Calculations on the (001) surface of NaAgSnTe2 (Pnma) with r²SCAN+rVV10 yield a surface energy of 0.34 J/m².

Calculations on LiSi3As3 (P63/m) with r²SCAN+rVV10 yield a volume of 24.0 Å³/atom.

Calculations on PbHfO4 (Cmmm) with HSE06 yield a computed E_g^dir of 2.54 eV and a computed band gap including spin-orbit coupling of 2.58 eV.

With r2SCAN, we obtain for Ga7Li2Nb3O2 (P2/c) (no spin) a computed band gap E_g of 0.00 eV.

Calculations on As2Se7Sr10 (Pnnm) with HSE06 yield a computed band gap E_g of 1.61 eV.

With r2SCAN, we obtain for interstitial H in antiperovskite Sc3InN (Pm-3m) a binding energy of a single interstitial H atom of -0.30 eV, a ΔV_rel(H_i) of 1.0 Å3 and a change in total magnetic moment of the cell on adding one H atom of 0.00 μ_B.

Calculations on FeMn2N3 (C2/c) with r2SCAN yield a density of 5.43 g/cm³ and a cohesive energy of 4.67 eV atom⁻¹.

With PBEsol, we obtain for As4Ge3Hf6Pt7 (R3) a computed band gap E_g of 0.22 eV.

Calculations on a (11-20)-oriented CGaNSi surface (P3m1) with r2SCAN yield an ionisation energy of 5.50 eV.

With r2SCAN, we obtain for the (100) surface of La2MnTaO6 (P21/c) a surface energy of 0.72 J/m².

With r2SCAN, we obtain for a (010)-oriented BC16Ga15TiV47 surface (Pm) a surface energy of 2.49 J/m².

Calculations on H_i in zircon-type lanthanum vanadate with derived from HSE06, and from the study of a defect (r²SCAN, against HSE06's band edges) yield a formation energy of H⁺ with the Fermi level at the H donor level of 1.41 eV.

With r2SCAN, we obtain for Ba2O6Os (C2/m) a magnetic moment per atom of 0.00 μ_B/atom.

Calculations on CuNa3S6Se2Y4 (Cm) with r2SCAN yield an enthalpy of formation of -1.93 eV atom⁻¹.

Calculations on BFe2Ga (P-6m2) with r2SCAN yield a density of 7.25 g/cm³, a formation energy ΔE_cp relative to the most competing phases of 241 meV per atom, a cohesive energy of 4.55 eV atom⁻¹ and a DOS at the Fermi level of 0.36 per eV per atom.

Calculations on Al7BeO48Ta16 (Cmmm) with r2SCAN yield a density of 8.36 g/cm³, a formation energy ΔE_cp relative to the most competing phases of 51 meV per atom and a cohesive energy of 7.11 eV atom⁻¹.

Calculations on Hf2Sc3Sn3 (Cmcm) with r2SCAN yield a density of 7.85 g/cm³, a formation energy ΔE_cp relative to the most competing phases of 29 meV per atom, a cohesive energy of 4.92 eV atom⁻¹ and a DOS at the Fermi level of 0.53 per eV per atom.

Calculations on F6IrRu (R-3) with r2SCAN (remark: the magnetic order is undecided) yield a magnetic moment per atom of 0.12 μ_B/atom.

With r2SCAN, we obtain for LaSc3Se6 (P2_1/m) a density of 5.11 g/cm³, a formation energy ΔE_cp relative to the most competing phases of 36 meV per atom and a cohesive energy of 5.16 eV atom⁻¹.

Calculations on Mg2N5Zr3 (C2/m) with r2SCAN yield a hydrogen adsorption energy calculated with the r²SCAN functional of 0.11 eV.

With r2SCAN, we obtain for C3Ir2Ti4 (P-3m1) a density of 9.56 g/cm³, a formation energy ΔE_cp relative to the most competing phases of 155 meV per atom, a cohesive energy of 6.99 eV atom⁻¹ and a DOS at the Fermi level of 0.29 per eV per atom.

Calculations on a (116)-oriented BeGeSb2 surface (I-42d) with r²SCAN+rVV10 yield a surface energy of 0.87 J/m².

Calculations on a (100)-oriented GaSc2Te surface (P2_1/m) with r2SCAN yield a surface energy of 0.73 J/m².

Calculations on a (10-2)-oriented Ge6HfSe6Y11 surface (C2) with r2SCAN (remark: on (10−2), next to Ge and Hf) yield an E_a(H2(g) dissociative adsorption, r2SCAN) of 0.12 eV, a kinetic barrier to dissociation of surface-bound H2 with the r2SCAN meta-GGA of 0.46 eV and a H2 dissociation TS energy (r2SCAN) of 0.12 eV.

Calculations on BIr2Zn2 (Immm) with BEEF-vdW yield a volume of 13.9 Å³/atom. In the lab, BIr2Zn2 (Cmcm) shows a volume of 12.73 Å³/atom (diffraction).

With LDA, we obtain for a (210)-oriented Ba3O4Ra surface (Pm-3m) a surface energy of 0.61 J/m².

Calculations on Mg7Cd8Zn16SnTe32 (P-42m) with HSE06 yield a volume of 32.0 Å³/atom.

Calculations on C8Hf9Hg5 (C2/m) with r2SCAN yield an elongation ratio of the Wulff shape of 1.08, a flatness of the Wulff construction of 4.63, a Wulff area fraction of the main facet family of 72 % and a mean specific surface energy of the Wulff polyhedron of 0.96 J/m².

Calculations on Li13ScHf5N12 (P31m) with r2SCAN yield a shear modulus of elasticity of 125 GPa and a Young modulus of 289 GPa.

With r2SCAN, we obtain for discandium carbide (Sc2C) (R-3m) a K_0 of 85 GPa.

Calculations on BIr28Zn28 (C2/m) with r2SCAN yield a volume of 13.8 Å³/atom.

With r2SCAN, we obtain for AlAuPd6 (C2/m) a density of 11.90 g/cm³, a formation energy ΔE_cp relative to the most competing phases of 20 meV per atom, a cohesive energy of 4.31 eV atom⁻¹ and a DOS at the Fermi level of 0.63 per eV per atom.